Crystal & Symmetry & Case & Functional & Remark & Result & lab value \\
\hline
ZrTaSi & I4/mmm, No. 139 & shear strain of +4.5% between the [001] and [100] directions & r²SCAN & - & wavenumber of the lowest-lying optical phonon at the Brillouin zone centre (negative if imaginary) 130.7 1/cm & - \\
antiperovskite Sr$_3$SnO & Pm$\bar{3}$m, No. 221 & - & PET-OMat-S (machine-learned potential) & - & average volume per atom 27.9 Å^3/atom & - \\
chalcopyrite copper aluminum selenide & I$\bar{4}$2d, No. 122 & ε$_{biax}$ = -1% in the (100) plane & SCAN+rVV10 & - & calculated band gap E$_g$ 1.45 eV & unstrained CuAlSe2 (I-42d): band gap = 2.67 eV (295 K) \\
ZrSbSe & Immm, No. 71 & - & r²SCAN & - & wavenumber of the lowest-lying optical phonon at the Brillouin zone centre (negative if imaginary) 76.08 1/cm & - \\
PbSnSSe & R3m, No. 160 & uniaxial strain ε = +0.8% along [1$\bar{1}$00] & PBEsol & - & wavenumber of the lowest-lying optical phonon at the Brillouin zone centre (negative if imaginary) 33.18 1/cm & - \\
zinc hexafluorostannate & R$\bar{3}$, No. 148 & - & HSE06 & - & average volume per atom 12.0 Å^3/atom & - \\
Mg$_4$ZnO$_5$ & R$\bar{3}$m, No. 166 & external pressure of 12 GPa & PET-MAD-S 1.6 (machine-learned potential) & - & average volume per atom 8.8 Å^3/atom & - \\
Ag$_8$Al & I4/mmm, No. 139 & +3% equibiaxial strain in (110), other strain components zero & rev-vdW-DF2 & - & DOS within ~0.2 eV of E$_F$ 0.286 states/eV per atom & - \\
ZrSc7Bi4 & I-42m & - & WC & doubtful: it includes the strain energy of another functional's geometry & enthalpy of formation -0.61 eV atom⁻¹ & - \\
SrYO$_4$ & Cm, No. 8 & - & r²SCAN & - & average volume per atom 14.7 Å^3/atom & - \\
w-BN & P63mc & - & rVV10 & - & enthalpy of formation -1.21 eV atom⁻¹ & formation enthalpy = -262 kJ/mol (w-BN (wurtzitic), 298 K, derived from measured w-BN to h-BN transformation enthalpy, differential scanning calorimetry) \\
Gd3AlC & Pm-3m & -3.6% biaxial strain in the (001) plane, other dimensions held & optB88-vdW+U+SOC & - & magnetic moment 4.23 Bohr magnetons per atom & - \\
LaRh2Pt3 & Cmmm & - & LDA & - & DOS within ~0.2 eV of E$_F$ 0.696 states/eV per atom & - \\
monoclinic Pt$_3$Si & - & - & LDA & doubtful: it includes the strain energy of another functional's geometry & enthalpy of formation -0.54 eV atom⁻¹ & Pt3Si (phase not stated): formation enthalpy = -211 kJ/mol (298 K) \\
MoTiAl$_2$ & P4/mmm, No. 123 & - & r²SCAN & - & average volume per atom 15.4 Å^3/atom & - \\
Fe$_2$CoMn$_2$Ni & P4mm, No. 99 & - & r2SCAN+rVV10 & - & DOS within ~0.2 eV of E$_F$ 0.606 states/eV per atom; spin polarization ratio near the Fermi energy -50.21 %; highest spin magnetic moment among all atomic sites 3.615 μ_B & - \\
RuAu$_3$ & Cmmm, No. 65 & - & LDA & - & DOS within ~0.2 eV of E$_F$ 0.739 states/eV per atom; ⟨v$_F$⟩ 3.741 10⁵ m/s & - \\
LiFeF$_4$ & I$\bar{4}$, No. 82 & - & PBEsol & doubtful & hole effective mass m$_h$* harmonically averaged over directions 5.229 m₀ & - \\
Co2CuAl3 & Cmmm & - & PBEsol & - & bulk modulus B 171 GPa & - \\
Ca$_3$BAsO$_3$ & P6$_3$/mmc, No. 194 & - & r²SCAN & - & a 5.072 angstrom; length of lattice vector c 12.12 angstrom; volumetric mass density 3.125 g cm⁻³; mean nearest-neighbour (NN) spacing 1.966 angstrom & - \\
K$_2$Na$_2$TiTe$_4$ & C222, No. 21 & ε$_{biax}$ = -1% in the (100) plane & r²SCAN & without LO-TO splitting & top zone-centre optical mode 290 1/cm & - \\
CuIn$_3$P$_2$Se$_2$ & P$\bar{4}$m2, No. 115 & - & r2SCAN+rVV10 & doubtful: the gap is so narrow that the bands may be inverted & hole effective mass m$_h$* harmonically averaged over directions 0.130 m₀ & - \\
NbCo$_2$Cu & Fm$\bar{3}$m, No. 225 & ε$_{biax}$ = +0.75% in the (001) plane & LDA & - & DOS within ~0.2 eV of E$_F$ 0.359 states/eV per atom; ⟨v$_F$⟩ 3.643 10⁵ m/s; energy relative to the unstrained structure 0.257 meV per atom; mean in-plane stress σ$_∥$ (positive = tensile) 0.760 GPa & - \\
double perovskite Ba$_2$LuBiO$_6$ & - & - & MACE-MPA-0 (machine-learned potential) & - & average volume per atom 16.0 Å^3/atom & - \\
gallium sesquioxide & R$\bar{3}$, No. 148 & external pressure of 3 GPa & B1WC & - & calculated band gap E$_g$ 4.48 eV & Ga2O3 (C2/m) at ambient pressure: band gap = 4.8 eV (approximate) \\
Zr$_3$TiBi$_2$Sb$_2$ & P3m1, No. 156 & - & r²SCAN & without LO-TO splitting & top zone-centre optical mode 234 1/cm & - \\
CdPb3TeSSe2 & Amm2 & - & HSE06 & doubtful: it includes the strain energy of another functional's geometry & enthalpy of formation -0.51 eV atom⁻¹ & - \\
CuTi2Sb3 & P-4m2 & - & SG4 & - & average volume per atom 19.1 Å^3/atom & volume = 22.18 Å³/atom (diffraction) \\
Sr$_2$Si$_3$Ge & Pmm2, No. 25 & - & AM05 & - & average volume per atom 23.2 Å^3/atom & - \\
Y2Ni2In & Immm & - & PBEsol+DMFT & - & calculated band gap E$_g$ 0.00 eV & - \\
TaNbN$_2$ & Pmma, No. 51 & - & MS-B86bl & - & DOS within ~0.2 eV of E$_F$ 0.183 states/eV per atom & - \\
Mg$_2$Cd$_2$SSe$_2$Te & Amm2, No. 38 & - & r²SCAN & without LO-TO splitting & top zone-centre optical mode 313 1/cm & - \\